DFT results

- Ag3 Ta5 in C2/m, +1.6% equibiaxial strain in (010), other strain components zero: DFT-r2SCAN average nearest-neighbor distance 2.726 Å, minimum first-shell distance around Ta 2.668 Å, first-shell Ta bond distance (max.) 3.480 Å
- Ag3 In1 O8 P2 in C2/m: DFT-PBEsol (remark: doubtful) hole effective mass (harmonic mean over directions) 5.053 m_e
- antifluorite dimagnesium carbide, uniaxially strained by +2% along [111]: DFT-HSE06 cell length a 5.431 Å, density ρ 2.515 g cm⁻³, average nearest-neighbor distance 2.337 Å, minimum first-shell distance around C 2.337 Å, first-shell C bond distance (max.) 2.394 Å, mean transverse normal strain -0.482 % [experimental value: unstrained Mg2C (cubic, Fm-3m): density 2.503 g/cm³]
- W1 Zr8 in I4/mmm, (001) in-plane biaxial strain of +0.5%: DFT-r2SCAN density of states N(E) averaged over approximately E_F ± 0.2 eV 1.512 states/eV per atom, energy relative to the unstrained structure 0.285 meV per atom, half-trace of the in-plane stress tensor (compression negative) 0.484 GPa
- Co2RuNi2Al5 in P4mm: DFT-r2SCAN formation energy -0.6 eV per atom
- Au1 Fe1 Ni2 in R3̄m: DFT-PBEsol net magnetic moment μ 1.0 Bohr magnetons per atom
- In1 Pd2 in C2/m: BEEF-vdW formation energy -0.5 eV per atom [experimental value: In1 Pd2 (Pnma): formation enthalpy -181.2 kJ/mol (powder, 320 K, liquid-tin solution calorimetry)]
- VCu3 in Pmmn: PBEsol+SOC (remark: doubtful: it includes the strain energy of another functional's geometry) total energy with respect to the Fm3̄m structure -9.50 meV per atom
- Hg3 S1 Te2 in P3m1: DFT-r2SCAN compression modulus 43 GPa
- Ag4 Ni5 in I4/mmm, at the lattice parameters of Pd₅Ag₄: PBEsol+DMFT largest long-lived d-shell local moment in the paramagnetic state 0.585 μ_B, largest instantaneous d-electron local moment 1.033 μ_B, quasiparticle mass enhancement 3.881
- cubic diamond (carbon): DFT-PBEsol G_VRH 526.0 GPa, VRH Young's modulus 1136 GPa, elastic stiffness c11 1069 GPa, elastic stiffness c12 141.5 GPa, elastic stiffness c44 572.3 GPa [experimental value: shear modulus 535 GPa (diamond, isotropic average), Young's modulus 1000 GPa (diamond), C11 1076 GPa (diamond, single crystal, 298 K, adiabatic), C12 125 GPa (cubic, single crystal), C44 576 GPa (diamond, single crystal, 298 K, adiabatic)]
- Ga1 Ti1 Zn1 Zr1 in I4̄m2, (001) in-plane biaxial strain of -3.6%: PET-OMat-S (machine-learned potential) atomic volume 17 Å3/atom